Zn2Ta3O8 (C2/m) was studied in r²SCAN, where its energy of formation equals -2.4 eV per atom.
Ta2Si (I4/mcm) was studied in HSE, where its theoretical band gap equals 0.0 eV. In experiments on it, the band gap is 0 eV (metallic, no gap).
CoPtNi5 (R3m) was studied in EAM (force field), where its volume equals 11 Å³ per atom.
TiSnS2Se2 (Cm) was studied in vdW-DF, where its density of states within about 0.2 eV of the Fermi level equals 0.251 states/eV per atom.
Within optB88-vdW, C10H8N2O2S (P-1) (remark: doubtful) is found to have a mean electron mass of 4.41 electron masses.
Within r²SCAN+D3(BJ), Mg2AlSi2 (Immm) (+1.6% uniaxial deformation along [010], cell otherwise fixed) is found to have a density of states within about 0.2 eV of the Fermi level of 0.319 states/eV per atom, an energy relative to the unstrained cell of 2.878 meV/atom and a uniaxial stress, positive in tension of 2.942 GPa.
Within PET-OMAD-S (machine-learned potential), ordered Sr0.5Ca0.5Cu2O2 (I-4m2) (+4.5% [100]/[001] shear strain) is found to have an energy relative to the unstrained cell of 1.606 meV/atom and a shear stress of 1.106 GPa.
Within PET-OMAD-S (machine-learned potential), ordered Ta0.25Nb0.75Ni2 (P3m1) (biaxial ε∥ = -0.5%, (10-10) plane) is found to have a volume of 12 Å³ per atom.
Within MACE-MPA-0 (machine-learned potential), YMn2B2 (I4/mmm) is found to have a bulk modulus of 99 GPa.
ordered Ba0.5Sr0.5RhO3 (P3m1) (biaxial ε∥ = +1.2%, (0001) plane) was studied in PET-OMat-S (machine-learned potential), where its energy relative to the unstrained cell equals 1.825 meV/atom and its mean in-plane stress, positive in tension equals 1.567 GPa.
Within GGA-PBEsol, Hf2Ir (I4/mcm) is found to have a volume of 19 Å³ per atom.
Fe2PtNi5 (Cmmm) was studied in r²SCAN, where its net moment equals 1.3 μB per atom.
CoNi2Sb8 (P-1) was studied in MACE-MPA-0 (machine-learned potential) (remark: without LO-TO splitting), where its top optical phonon equals 242 cm⁻¹.
moganite (SiO2) (C2/c) (+1.6% biaxial strain in the (010) plane) was studied in v2-sregTM, where its theoretical smallest direct gap equals 5.984 eV. In experiments on unstrained SiO2 (P42/mnm), the optical gap is 8.75 eV (single crystal, 290 K, optical absorption threshold).
CoRu2Pd (P4/mmm) was studied in MACE-MPA-0 (machine-learned potential), where its volume equals 13 Å³ per atom.
ordered Cd0.5Zn0.5Se0.875Te0.125 (Pmm2) (+3% [001]/[100] shear strain) was studied in r²SCAN, where its mean electron mass equals 0.11 electron masses.